According to LDA, BaZnO₂ (P3₁21, trigonal) has a theoretical direct band gap of 2.338 eV.

According to RPBE, a 2D sheet of HfS₃ has an E_vac − E_CBM of 4.7 eV.

According to MACE-MPA-0 (machine-learned potential), a neutral native Y interstitial in beta-Y₂Si₂O₇ (C2/m, monoclinic) (relative to the pure elements, supercell of 33 atoms) has a formation energy E_f of 3.4 eV.

As measured, Si (Fd-3m) has a volume of 20.02 Å³/atom (300 K, diffraction). At the GFN1-xTB (tight binding) level, Si shows an atomic volume of 22 A^3/atom.

When Au (fcc, Fm-3m) is measured, the work function is 5.22 eV (single crystal, (100) face). At the LDA level, an Au(100) slab (I4/mmm, tetragonal) (15.2 Å thin film) shows a work function of 5.3 eV.

According to PBE+D3(BJ), Sc incorporated on the W sublattice (site 1 of 4) in WSeTe (P3m1, trigonal) (1-in-12 replacement) (remark: doubtful) has a net spin magnetic moment per cell of 0.256 Bohr magnetons and a maximum local spin moment of 0.068 Bohr magnetons.

According to PBE+D3(BJ), Cl incorporated on the S sublattice (next to 3 Ta) in TaMoS₂Se₂ (P3m1, trigonal) (1-in-8 replacement) has a density of electronic states g(E) within roughly 0.4 eV on either side of the Fermi level of 0.257 states/eV per atom.

According to LDA, the (100) surface of Mo2CSi (Pmn21) (8.9 Å film) has a theoretical bandgap energy of 0.0 eV.

According to PBE+D3(BJ), Bi2Sb2Se3Te2S (Cm) has an enthalpy of mixing ΔH_mix from the Cm end members Bi₂Sb₂Se₃Te₃ and Bi₂Sb₂Se₃S₃ of 19.34 meV per atom.

At the PBEsol level, Cd substituting for Al in AlB2N3 (I-4m2) (1 in 5) shows a net spin magnetic moment per cell of 0.999 Bohr magnetons and a maximum local spin moment of 0.092 Bohr magnetons.

According to PBE, MgCd2ZnSO3 (Pm) has a theoretical bandgap energy of 0.0 eV.

Measurements on AlN (P63mc) find an ionisation energy of 9.5 eV (air-exposed epitaxial film, unchanged after sputter and anneal, synchrotron ARUPS). At the PBE0@PBE level, a B1 AlN(001) slab (4.0 Å thin film) shows an ionization potential (IP) of 6.2 eV.

At the PBE level, a Fe₅PtNi₄(110) slab (Pmmm, orthorhombic) (4.2 Å thin film) shows a work function of 4.8 eV.

According to PBE, a (110)-cut slab of VCoSi (thickness ≈ 12 Å, indices referred to the ordered cell, Ti substituted for the outermost Si) has a density of electronic states g(E) within roughly 0.2 eV on either side of the Fermi level of 0.426 states/eV per atom, a near-EF spin polarization of 16.11 % and a maximum local spin moment of 0.573 Bohr magnetons.

According to PET-MAD-S 1.6 (machine-learned potential), In4P3As (Amm2) has an atomic volume of 26 A^3/atom.

At the PBE+D3 level, Ge₂SnSiO₈ (Immm, orthorhombic) (remark: doubtful: it includes the strain energy of another functional's geometry) shows an E_f of -1.9 eV atom⁻¹.

At the PBE level, Nb incorporated on the Hf sublattice in HfZr₄O₁₀ (I4/m, tetragonal) (1-in-4 replacement) (remark: doubtful) shows a substitutional energy of 3.4 eV.

At the HSE06@PBE level, GaBP₂ (P3m1, trigonal) shows a theoretical bandgap energy of 1.0 eV.

At the PBEsol level, ScInGa₂O₆ (R3, rhombohedral) shows a crystal density of 6.050 g/cm3, a mean nearest-neighbour (NN) spacing of 1.970 Å, a lattice parameter a of 5.221 Å, a unit-cell parameter c of 13.79 Å and an average distance from Ga to its 6 nearest neighbors of 2.024 Å.

According to rev-vdW-DF2, SnPtSSe3 (C2/m) has an average distance from Sn to its 6 nearest neighbors of 2.699 Å.

At the PBE+D3 level, a SrAl₄(100) slab (I4/mmm, tetragonal) (8.8 Å thin film) (remark: doubtful: it includes the strain energy of another functional's geometry) shows a surface energy per unit area of 1.0 J m-2.

According to RPBE, P incorporated on the S sublattice in a sheet of WS₂ (1-in-24 replacement) (remark: doubtful) has a work function of 5.5 eV.

According to AM05, Pb₄HfZrSn₂O₁₂ (Amm2, orthorhombic) has an effective mass of electrons of 0.45 m_e.

At the PBE level, InGaAsSb (R3m, rhombohedral) shows a lattice parameter a of 4.386 Å, a unit-cell parameter c of 21.68 Å, a crystal density of 5.259 g/cm3, a mean nearest-neighbour (NN) spacing of 2.655 Å and a shortest interatomic distance d_min of 2.630 Å.

At the PBEsol level, O incorporated on the N sublattice in Zr₂CN (P6̄m2, hexagonal) (1-in-8 replacement) shows a lattice parameter a of 3.215 Å, a unit-cell parameter c of 10.97 Å, an average nearest-neighbor distance at the 8-coordinate dopant site of 2.441 Å and a ΔV_atom/V_atom of 0.036 %.

At the PBE+D3(BJ) level, Sb incorporated on the W sublattice (next to 6 Se) in WSSe (P6̄m2, hexagonal) (1-in-12 replacement) (remark: doubtful) shows a net spin magnetic moment per cell of 0.193 Bohr magnetons and a maximum local spin moment of 0.047 Bohr magnetons.

At the PBE level, a CaAl₂Si₂(112̄0) slab (P3̄m1, trigonal) (8.3 Å thin film) shows a surface energy per unit area of 0.9 J m-2.

At the PBEsol level, an InGaP₂(100) slab (Pmn2₁, orthorhombic) (6.0 Å thin film) shows a surface energy per unit area of 0.8 J m-2.

At the PBE level, Fe incorporated on the Al sublattice in Li₃Al₂ (R3̄m, rhombohedral) (in-plane biaxial strain of +1%, (0001) orientation (pseudocubic {111}), 1-in-14 substitution) (remark: doubtful: it includes the strain energy of another functional's geometry) shows a substitutional energy of 1.4 eV.

Measurements on AlAs (F-43m) find an electron affinity of 3.5 eV (300 K). According to LDA, an AlAs(110) slab (10.1 Å thin film) has an E_vac − E_CBM of 4.8 eV.

At the optB86b-vdW level, a ZrTi(101̄0) slab (P3̄m1, trigonal) (10.5 Å thin film) shows a work function of 4.0 eV.

At the rev-vdW-DF2 level, a CuSn₄(110) slab (Ccce, orthorhombic) (11.1 Å thin film) shows a work function of 4.3 eV.